DFT results

We ran r2SCAN meta-GGA on hexagonal SrCd5 (P6/mmm) and found that its theoretical density is 7.18 g/cm3, its decomposition energy (negative if stable) is 7 meV/atom, its atomisation energy per atom is 1.44 eV per atom and its Fermi-level density of states is 0.35 per eV per atom.
When monoclinic Tl4ZrS4 (P2_1/c) is calculated with HSE06 hybrid DFT, the calculated bandgap energy is 2.8 eV.
We ran GGA-PBEsol on MgCuIn (P63/mmc) and found that its volume is 18 Å³ per atom.
We ran r2SCAN meta-GGA on tetragonal RbCaSb (P4/nmm) and found that its ΔE_f is -1.0 eV per atom.
We ran AMSET (r2SCAN's bands fitted to HSE06's, with spin-orbit coupling) on ICl (P21/c) and found that its AMSET thermopower at 300 K for 10¹⁹ cm⁻³ hole doping is 498 μV/K, its intrinsic hole–polar-phonon scattering rate at 300 K is 243.9 per ps and its fraction of hole scattering due to polar phonons in the pure crystal at 300 K is 91 %.
When trigonal Be2TaN2 (P-3m1) is calculated with r2SCAN meta-GGA, the theoretical density is 9.34 g/cm3, the atomisation energy per atom is 5.93 eV per atom and the Fermi-level density of states is 0.149 per eV per atom.
When YZnPO (R-3m) is calculated with r2SCAN meta-GGA, the magnetic moment is 0.0 μ_B/atom.
We ran Boltzmann equation in r2SCAN on LiBaF3 (Pm-3m) (temperature: 300) and found that its directionally averaged lattice contribution to the thermal conductivity at 300 K (DFT, r2SCAN) is 3.26 W m⁻¹ K⁻¹.
We ran r2SCAN meta-GGA on tetragonal Zn2SeCl2 (I-4m2) and found that its r2SCAN high-frequency relative permittivity is 4.01.
When antifluorite Rh2P is calculated with PBEsol, at 300 K with vibrations, the vibrationally corrected PBEsol equilibrium volume at 300 K is 13.85 Å³ per atom. In experiments on Rh2P (Fm-3m), the volume is 13.90 Å³/atom (diffraction).
When tetragonal Y2MgRuCl (P4/nmm) (no spin) is calculated with r2SCAN+rVV10, the volume is 23 Å³ per atom.
We ran HSE06 hybrid DFT on hexagonal Rb4ZnSbCl3 (P6_3/mmc) and found that its magnetic moment is 0.0 μ_B/atom.